{"compound": "CrO2", "space_group": "Pbcn", "measured": "CrO2 (rutile, P42/mnm): saturation magnetisation 0.647 T (293 K)", "method": "r2SCAN+U", "maximum atomic magnetic moment μ_max [μ_B]": 1.97, "magnetisation μ0M [T]": 0.83, "spin polarization ratio at the Fermi energy (absolute value) [%]": 100, "energy advantage of parallel spin alignment over the best alternative arrangement [meV per magnetic atom]": 72.9}
{"compound": "orthorhombic MgNiO(OH)F", "space_group": "Pmmn, no. 59", "method": "r2SCAN+U", "maximum atomic magnetic moment μ_max [μ_B]": 1.68, "magnetisation μ0M [T]": 0.00, "energy advantage of parallel spin alignment over the best alternative arrangement [meV per magnetic atom]": -37}
{"compound": "monoclinic NiCoF6", "space_group": "P21/c, no. 14", "method": "r2SCAN+U", "maximum atomic magnetic moment μ_max [μ_B]": 1.70, "magnetisation μ0M [T]": 0.39, "energy advantage of parallel spin alignment over the best alternative arrangement [meV per magnetic atom]": 9}
{"compound": "Mn4CoGa", "space_group": "Imm2", "method": "DFT-r2SCAN", "remark": "the magnetic order is undecided", "maximum atomic magnetic moment μ_max [μ_B]": 3.73, "magnetisation μ0M [T]": 0.71, "spin polarization ratio at the Fermi energy (absolute value) [%]": 30, "energy advantage of parallel spin alignment over the best alternative arrangement [meV per magnetic atom]": -130}
{"compound": "rhombohedral Zr4Cu3", "space_group": "R-3m, no. 166", "method": "DFT-r2SCAN", "maximum atomic magnetic moment μ_max [μ_B]": 0.50, "magnetisation μ0M [T]": 0.19, "spin polarization ratio at the Fermi energy (absolute value) [%]": 7, "energy advantage of parallel spin alignment over the best alternative arrangement [meV per magnetic atom]": 4}
{"compound": "rhombohedral Cu3FePdO8", "space_group": "R3m, no. 160", "method": "DFT-r2SCAN", "maximum atomic magnetic moment μ_max [μ_B]": 3.56, "magnetisation μ0M [T]": 0.08, "energy advantage of parallel spin alignment over the best alternative arrangement [meV per magnetic atom]": -120}
{"compound": "hexagonal ZrMnAl", "space_group": "P63/mmc, no. 194", "method": "DFT-r2SCAN", "maximum atomic magnetic moment μ_max [μ_B]": 3.61, "magnetisation μ0M [T]": 0.00, "spin polarization ratio at the Fermi energy (absolute value) [%]": 0.0, "energy advantage of parallel spin alignment over the best alternative arrangement [meV per magnetic atom]": -86.4}
{"compound": "tetragonal Co2PdPt2", "space_group": "I4mm, no. 107", "method": "DFT-r2SCAN", "maximum atomic magnetic moment μ_max [μ_B]": 2.23, "magnetisation μ0M [T]": 0.89, "spin polarization ratio at the Fermi energy (absolute value) [%]": 55, "energy advantage of parallel spin alignment over the best alternative arrangement [meV per magnetic atom]": 22}
{"compound": "KCrO2", "space_group": "P63/mmc", "method": "DFT-PBE", "maximum atomic magnetic moment μ_max [μ_B]": 2.38, "magnetisation μ0M [T]": 0.00, "energy advantage of parallel spin alignment over the best alternative arrangement [meV per magnetic atom]": -25.2}
{"compound": "tetragonal YCo6", "space_group": "P42/mnm, no. 136", "method": "DFT-r2SCAN", "maximum atomic magnetic moment μ_max [μ_B]": 1.88, "magnetisation μ0M [T]": 1.23, "spin polarization ratio at the Fermi energy (absolute value) [%]": 34, "energy advantage of parallel spin alignment over the best alternative arrangement [meV per magnetic atom]": 167}
{"compound": "orthorhombic Ce2Si3", "space_group": "Cmcm, no. 63", "method": "DFT-PBE", "maximum atomic magnetic moment μ_max [μ_B]": 0.68, "magnetisation μ0M [T]": 0.00, "spin polarization ratio at the Fermi energy (absolute value) [%]": 0.0, "energy advantage of parallel spin alignment over the best alternative arrangement [meV per magnetic atom]": -2}
{"compound": "hexagonal GdPdZn", "space_group": "P-62m, no. 189", "method": "DFT-r2SCAN", "maximum atomic magnetic moment μ_max [μ_B]": 7.11, "magnetisation μ0M [T]": 0.00, "spin polarization ratio at the Fermi energy (absolute value) [%]": 0.0, "energy advantage of parallel spin alignment over the best alternative arrangement [meV per magnetic atom]": -5}
{"compound": "orthorhombic ordered UGe1.5Si1.5", "space_group": "Pmmm, no. 47", "method": "DFT-r2SCAN", "maximum atomic magnetic moment μ_max [μ_B]": 1.39, "magnetisation μ0M [T]": 0.00, "spin polarization ratio at the Fermi energy (absolute value) [%]": 0.0, "energy advantage of parallel spin alignment over the best alternative arrangement [meV per magnetic atom]": -71}
{"compound": "monoclinic Fe2Ti3Ta2O13", "space_group": "Pm, no. 6", "method": "DFT-PBE", "maximum atomic magnetic moment μ_max [μ_B]": 3.30, "magnetisation μ0M [T]": 0.00, "spin polarization ratio at the Fermi energy (absolute value) [%]": 0.0, "energy advantage of parallel spin alignment over the best alternative arrangement [meV per magnetic atom]": -56}
{"compound": "monoclinic La2Fe5Ni12", "space_group": "C2/m, no. 12", "method": "DFT-r2SCAN", "maximum atomic magnetic moment μ_max [μ_B]": 3.06, "magnetisation μ0M [T]": 0.94, "spin polarization ratio at the Fermi energy (absolute value) [%]": 54, "energy advantage of parallel spin alignment over the best alternative arrangement [meV per magnetic atom]": 32}
{"compound": "Mn2TeO6", "space_group": "P312", "method": "DFT-r2SCAN", "maximum atomic magnetic moment μ_max [μ_B]": 4.22, "magnetisation μ0M [T]": 0.00, "energy advantage of parallel spin alignment over the best alternative arrangement [meV per magnetic atom]": -5}
{"compound": "tetragonal sodium manganese(III) oxide", "space_group": "I41/amd, no. 141", "measured": "NaMnO2 (C2/m): ordered moment 2.92 μB (for Mn, neutron powder diffraction)", "method": "r2SCAN+U+rVV10", "maximum atomic magnetic moment μ_max [μ_B]": 3.35, "magnetisation μ0M [T]": 0.00, "energy advantage of parallel spin alignment over the best alternative arrangement [meV per magnetic atom]": -47}
{"compound": "cubic CaCdCr4Te8", "space_group": "F-43m, no. 216", "method": "DFT-r2SCAN", "maximum atomic magnetic moment μ_max [μ_B]": 3.23, "magnetisation μ0M [T]": 0.34, "energy advantage of parallel spin alignment over the best alternative arrangement [meV per magnetic atom]": 25}
{"compound": "triclinic Na3Fe4O8", "space_group": "P1, no. 1", "method": "DFT-r2SCAN", "maximum atomic magnetic moment μ_max [μ_B]": 3.45, "magnetisation μ0M [T]": 0.05, "energy advantage of parallel spin alignment over the best alternative arrangement [meV per magnetic atom]": -392}
{"compound": "rhombohedral europium oxide chloride", "space_group": "R-3m, no. 166", "method": "r2SCAN+rVV10", "remark": "the magnetic order is undecided", "maximum atomic magnetic moment μ_max [μ_B]": 5.97, "magnetisation μ0M [T]": 1.16, "energy advantage of parallel spin alignment over the best alternative arrangement [meV per magnetic atom]": 0.0}
{"compound": "CeIrB", "space_group": "P212121", "method": "DFT-r2SCAN", "maximum atomic magnetic moment μ_max [μ_B]": 0.60, "spin polarization ratio at the Fermi energy (absolute value) [%]": 38}
{"compound": "hexagonal Gd2Zn6Ge3", "space_group": "P-62m, no. 189", "method": "DFT-r2SCAN", "maximum atomic magnetic moment μ_max [μ_B]": 7.11, "magnetisation μ0M [T]": 0.00, "spin polarization ratio at the Fermi energy (absolute value) [%]": 0.0, "energy advantage of parallel spin alignment over the best alternative arrangement [meV per magnetic atom]": -13}
{"compound": "triclinic diiron trioxide", "space_group": "P-1, no. 2", "measured": "Fe2O3 (R-3c): ordered moment 4.22 μB (for Fe); Fe2O3 (γ (maghemite)): saturation magnetisation 0.52 T (saturation)", "method": "r2SCAN+U", "maximum atomic magnetic moment μ_max [μ_B]": 3.99, "magnetisation μ0M [T]": 0.53, "energy advantage of parallel spin alignment over the best alternative arrangement [meV per magnetic atom]": -202.2}
{"compound": "tetragonal ZnTc2O6", "space_group": "P42/mnm, no. 136", "method": "DFT-r2SCAN", "maximum atomic magnetic moment μ_max [μ_B]": 1.18, "magnetisation μ0M [T]": 0.00, "energy advantage of parallel spin alignment over the best alternative arrangement [meV per magnetic atom]": -39}